According to MACE-MPA-0 (machine-learned potential), monoclinic Pd₄Ge [#10] has a mean atomic volume of 16 A^3/atom.
According to HSE06, rhombohedral BeCd₃S₂Se₂ [#160] (in the unit cell of BeZn₃S₂Se₂) has a calculated minimum direct band gap of 2.504 eV.
According to PBEsol, rhombohedral ordered GeS₀.₈Se₀.₂ [#166] (remark: without LO-TO splitting) has a maximum zone-center phonon frequency (no LO-TO splitting) of 251 1/cm.
At the MACE-MPA-0 (machine-learned potential) level, tetragonal BeAg₂GeTe₄ [#121] shows a maximum zone-centre phonon frequency ω_max of the modelled cell of 440.7 1/cm.
According to r²SCAN+rVV10, trigonal CdTiTeO₆ [#149] (remark: doubtful) has a harmonic average of the effective mass of holes over crystal directions of 1.838 m₀.
At the HSE06 level, alpha-lead(II) oxide ((110) biaxial strain, ε = +1.5%) shows a calculated minimum direct band gap of 3.155 eV. As measured, unstrained PbO (P4/nmm) has a smallest direct gap of 2.84 eV (300 K, optical absorption).
According to PBEsol, orthorhombic silica (SiO₂) [#33] has a ΘD (elastic) of 489.5 K. In the lab, SiO2 (α-quartz, P3121) shows a Debye temperature of 570 K (298 K, from elastic constants).
According to r²SCAN+D3(BJ), trigonal VPt₂S₅Se [#156] has a near-Fermi-level density of states (DOS, window half-width ≈ 0.2 eV) of 0.230 states/eV per atom, a spin polarization near EF of 70.37 % and a maximum atom-resolved spin moment of 1.319 μ_B.
According to HSE06, CaBi2TiO6 [R3] has a calculated band gap of 4.1 eV.
According to PBEsol, orthorhombic ordered Ta₁.₅Nb₀.₅Ru₃ [#38] has a near-Fermi-level density of states (DOS, window half-width ≈ 0.4 eV) of 0.701 states/eV per atom, a polycrystalline shear modulus in the Voigt-Reuss-Hill approximation of 79.60 GPa, an aggregate Young's modulus Y (VRH) of 216.3 GPa, a maximum zone-centre phonon frequency ω_max of the modelled cell of 247.1 1/cm, a ΔE_mix vs. I4/mmm Ta₂Ru₃ and I4/mmm Nb₂Ru₃ of -0.063 meV atom⁻¹ and a Poisson's ratio (Hill) of 0.359.
At the PET-OMat-S (machine-learned potential) level, Zn2STe [P3m1] (+3% uniaxial strain along [0001]) shows a ΔE vs. the undeformed cell of 6.218 meV atom⁻¹ and a σ (uniaxial, tension positive) of 2.769 GPa.
According to vdW-DF2, tetragonal Na₂MgSiS₄ [#121] has a frequency of the lowest Γ-point optical mode (negative values denote imaginary frequencies) of 113.9 1/cm.
At the PET-MAD-S 1.6 (machine-learned potential) level, NaCu2VSe4 [P-42m] (remark: without LO-TO splitting) shows a maximum zone-center phonon frequency (no LO-TO splitting) of 351 1/cm.
According to PET-OMat-S (machine-learned potential), tetragonal ordered Sc₀.₇₅Al₀.₂₅N [#139] (pressurized to 10 GPa) has a mean atomic volume of 10 A^3/atom.
At the PBEsol level, cubic LiVPtZn [#216] shows a formation energy from the elements of -0.4 eV/atom.
According to r2SCAN, Mo2IrRh [Pmm2] has a calculated band gap of 0.0 eV.
At the LDA level, BaSr2Mg [P4/mmm] (on the lattice of BaSr2Zn) shows a near-Fermi-level density of states (DOS, window half-width ≈ 0.2 eV) of 1.273 states/eV per atom and an average Fermi velocity of 2.604 10⁵ m/s.
According to HSE06, orthorhombic Ba₂SrO₃ [#71] (uniaxial ε_[010] = +3%, ε⊥ = 0) has a calculated band gap of 3.8 eV.
At the MACE-MPA-0+D3(BJ) (machine-learned potential) level, tetragonal BeNaAgSiSe₄ [#82] (uniaxial [110] strain of -0.8%) shows a mean atomic volume of 22 A^3/atom.
At the r2SCAN level, orthorhombic Sr₂TaNO₃ [#63] ((010) biaxial strain, ε = -3.6%) shows a frequency of the lowest Γ-point optical mode (negative values denote imaginary frequencies) of 23.78 1/cm.
At the TM level, AlB2-type chromium diboride shows a near-Fermi-level density of states (DOS, window half-width ≈ 0.4 eV) of 0.572 states/eV per atom, a spin polarization near EF of 43.76 % and a maximum atom-resolved spin moment of 1.557 μ_B. In the lab, it shows an ordered moment of 0.5 μB (for Cr, in a cycloidal order, by neutron scattering, on a very thin sample).
According to r2SCAN, Rb2TeBr4 [I4/mmm] has a mean atomic volume of 40 A^3/atom.
According to r²SCAN+D3(BJ), rhombohedral niobium disulfide (NbS₂) [#166] (biaxially strained by -1.5% in the (0001) plane, cell otherwise fixed) has a frequency of the lowest Γ-point optical mode (negative values denote imaginary frequencies) of 231.4 1/cm.
At the PET-MAD-S 1.6 (machine-learned potential) level, NaO3At [R3c] shows a mean atomic volume of 15 A^3/atom.